Calculated properties

LDA run on Bi3Se4 (R-3m), sheet, 1 layer finished: density of states within about 0.2 eV of the Fermi level = 0.345 states/eV per atom
LDA run on α-Bi2O3(0 1 0) slab, film 8.1 angstroms in thickness (remark: doubtful: it includes the strain energy of another functional's geometry) finished: surface energy = 0.70 J/m2
HSE run on Cu6As2P3Br3 (R3), neutral Br-on-As antisite (site 2 of 2), 28-atom cell finished: theoretical widest gap near the Fermi level = 1.154 eV, theoretical gap between filled and empty levels = 0.130 eV
r²SCAN run on In2HfSiO7 (No. 8) finished: volume = 13.5 Å³/atom
MACE-MPA-0 (machine-learned potential) run on wurtzite BP finished: volume = 11.8 Å³/atom; vs lab value: BP (F-43m): volume 11.77 Å³/atom (diffraction)
r2SCAN+D3(BJ) run on AlGa3As3P (No. 160) finished: energy of mixing from AlGa3P4 and AlGa3As4 in the P-43m structure = 4.977 meV/atom
RPBE run on rock-salt InN (No. 225) (remark: doubtful) finished: density of states within about 0.2 eV of the Fermi level = 0.026 states/eV per atom
GGA-PBEsol run on Ba2ZrTiO6 (Fm-3m) finished: volume = 13.6 Å³/atom
HSE run on CsRbClI (No. 160) finished: theoretical smallest direct gap = 4.825 eV
PBEsol+D3(BJ) run on GeSiO4 (Cmmm), (100) surface, 15.3 Å film finished: theoretical smallest direct gap = 2.286 eV
PET-MAD-S 1.6+D3(BJ) (machine-learned potential) run on wurtzite LiBr finished: volume = 24.2 Å³/atom; vs lab value: LiBr (Fm-3m): volume 20.81 Å³/atom (diffraction)
GGA-PBEsol run on EuGeN2(11-20) slab (No. 156), film 3.5 angstroms in thickness finished: mean distance to the nearest neighbour = 1.911 Å, distance between the film's outermost nuclei = 1.966 Å, shortest distance between two atoms = 1.765 Å
LDA run on Ca2GaSn (Amm2) finished: density of states within about 0.2 eV of the Fermi level = 0.321 states/eV per atom, mean Fermi velocity = 4.342 10⁵ m/s
PBE+D3(BJ) run on InTe (P63/mmc), neutral Te vacancy, 32-atom cell finished: mean outward shift of the defect site's first shell of neighbours = -0.349 Å, largest shift of a host atom = 0.361 Å
GGA-PBEsol run on Zn8S5Se3 (No. 156) finished: lattice constant a = 3.857 Å, lattice constant c = 25.25 Å
r²SCAN run on NiPS3, 2D sheet (remark: not the ground state) finished: largest spin moment on one atom = 1.393 μB